Computed values

Task: estimate the PBE result for KCaWNbO6 (space group F-43m) (under 5 GPa pressure).
Answer: density of states within about 0.2 eV of the Fermi level 0.235 states/eV per atom

Task: estimate the MACE-MPA-0 (machine-learned potential) result for PdTe2 (space group P-3m1) (+2% uniaxial strain along [1-100]).
Answer: energy relative to the unstrained cell 1.903 meV/atom and uniaxial stress, positive in tension 1.222 GPa

Task: estimate the PBE result for tau-boride Zr2Co21B6.
Answer: magnetic moment 0.69 μB per atom

Task: estimate the PBEsol result for Sc2AlGaSiO8 (space group Cm) (under biaxial strain of -1% in the (010) plane).
Answer: longest distance from Sc to its first shell of neighbours 2.065 Å and strain normal to the (010) plane 0.566 %

Task: estimate the MACE-MPA-0 (machine-learned potential) result for GeScSbSe4 (space group I-4m2).
Answer: lowest optical phonon at the zone centre (negative if imaginary) -54.66 cm⁻¹

Q: What does r²SCAN give for Cu3Ni (space group I4/mmm) (-1% axial strain in the [100] direction)?
A: The lattice constant c is 7.031 Å, the density is 9.284 g/cm³, the mean distance to the nearest neighbour is 2.494 Å, the shortest distance from Cu to its first shell of neighbours is 2.494 Å, the longest distance from Cu to its first shell of neighbours is 2.519 Å and the mean transverse strain is 0.427 %.

Task: estimate the rev-vdW-DF2 result for PdSeS (space group Pca2_1) (under biaxial strain of +1.6% in the (001) plane).
Answer: volume 19.9 Å³ per atom

Task: estimate the r²SCAN result for PtNi2 (space group I4/mmm).
Answer: magnetic moment 0.64 μB per atom

Task: estimate the MACE-MPA-0 (machine-learned potential) result for GdAuSn (space group F-43m) (in the ScAuSn lattice).
Answer: longitudinal speed of sound in a polycrystal 4.247 km/s, transverse speed of sound in a polycrystal 1.943 km/s and elastic Debye temperature 228.4 K

Task: estimate the SCAN result for LiBiO3 (space group R-3).
Answer: electron effective mass 0.38 electron masses

Q: What does HSE06@PBE give for β-tin(IV) nitride?
A: The calculated band gap is 1.30 eV.
As measured, Sn3N4 (γ, spinel, Fd-3m) has a band gap of 1.55 eV.

Task: estimate the PBEsol result for Ta3N5 (space group Imm2) (+1.5% biaxial strain in the (001) plane).
Answer: volume 11.6 Å³ per atom
Experiment gives unstrained Ta3N5 (Cmcm) a volume of 12.73 Å³/atom (diffraction).

Q: What does SevenNet-l3i5 (machine-learned potential) give for NiIn4 (space group I4/mmm)?
A: The formation energy is -0.03 eV per atom.

Q: What does PBE+D3(BJ) give for V2Pt2SSe7 (space group P3m1)?
A: The magnetic moment is 0.21 μB per atom.

Q: What does PET-OMat-S (machine-learned potential) give for Y2Ga3AlN6 (space group P3m1)?
A: The volume is 11.2 Å³ per atom.

Q: What does LDA give for Mn2Co4GeSb (space group R-3m) (under biaxial strain of -1% in the (0001) plane)?
A: The calculated band gap is 0.00 eV.

Q: What does PBE+D3(BJ) give for ZrHf2S4Se2 (space group P3m1) (under biaxial strain of +0.5% in the (0001) plane)?
A: The hole mass (harmonic mean over directions) is 0.310 m_e, the energy relative to the unstrained cell is 0.462 meV/atom and the mean in-plane stress, positive in tension is 0.773 GPa.

Task: estimate the MACE-MPA-0 (machine-learned potential) result for BeCo2O3 (space group Imm2) (remark: not the ground state).
Answer: volume 10.3 Å³ per atom

Q: What does PBE give for In2GaAlS6 (space group P-6m2) (remark: without LO-TO splitting)?
A: The highest zone-center phonon is 411 cm⁻¹.

Task: estimate the PBE result for Pb3CdS4 (space group R-3m) (under biaxial strain of +3% in the (0001) plane).
Answer: lattice constant a 4.283 Å, lattice constant c 39.47 Å, density 6.849 g/cm³, mean distance to the nearest neighbour 2.948 Å, shortest distance from Pb to its first shell of neighbours 3.008 Å and longest distance from Pb to its first shell of neighbours 3.021 Å

Task: estimate the r²SCAN+D3(BJ) result for Pt2Se3Te (space group P-3m1) (-2% biaxial strain in the (0001) plane).
Answer: strain normal to the (0001) plane 6.076 %

Q: What does GW (G0W0@PBE) give for Cu2GaAlO4 (space group P-3m1) (+2% axial strain in the [0001] direction)?
A: The calculated smallest direct gap is 3.315 eV.

Task: estimate the PBEsol result for LiTl3Ga3Bi (space group P4mm) (+1.2% shear, axes [110] and [001]).
Answer: mean distance to the nearest neighbour 2.938 Å, shortest distance from Bi to its first shell of neighbours 3.016 Å and longest distance from Bi to its first shell of neighbours 3.697 Å

Q: What does HSE06 give for Pb2TeS (space group P4/mmm)?
A: The calculated smallest direct gap is 0.603 eV.

Q: What does PBE give for NaLaAg2Zn2 (space group Cm) (+0.8% axial strain in the [010] direction)?
A: The density of states within about 0.2 eV of the Fermi level is 0.607 states/eV per atom, the energy relative to the unstrained cell is 0.273 meV/atom and the uniaxial stress, positive in tension is 0.549 GPa.

Task: estimate the vdW-DF-C09 result for InGaSbAs (space group R3m).
Answer: density of states at the Fermi level 0.096 states/eV per atom

Q: What does LDA give for Li2AgGe (space group Fm-3m)?
A: The density of states within about 0.2 eV of the Fermi level is 0.274 states/eV per atom, the mean Fermi velocity is 10.52 10⁵ m/s, the shear modulus (Hill average) is 28.32 GPa, the Young's modulus (Hill average) is 74.38 GPa, the elastic constant C11 is 76.33 GPa and the elastic constant C12 is 61.49 GPa.

Task: estimate the LDA result for Cs4SnS4 (space group P-43m).
Answer: lowest optical phonon at the zone centre (negative if imaginary) 35.26 cm⁻¹

Q: What does PBEsol give for a freestanding sheet of W2SeTe3 (strained -0.75% along both in-plane axes)?
A: The mean distance to the nearest neighbour is 2.667 Å, the height between the outermost atoms is 4.183 Å, the shortest distance from Te to its first shell of neighbours is 2.689 Å and the longest distance from Te to its first shell of neighbours is 2.779 Å.

Q: What does LDA give for NaLiTe2 (space group P6_3/mmc)?
A: The volume is 26.3 Å³ per atom.

Task: estimate the PBEsol result for ZrGeSi2O8 (space group C2/m) (+2.4% equibiaxial strain in (001), other strain components zero).
Answer: hole mass (harmonic mean over directions) 1.540 m_e, energy relative to the unstrained cell 19.15 meV/atom and mean in-plane stress, positive in tension 13.07 GPa

Task: estimate the r²SCAN result for RbKCrF5 (space group C2/m).
Answer: largest spin moment on one atom 2.850 μB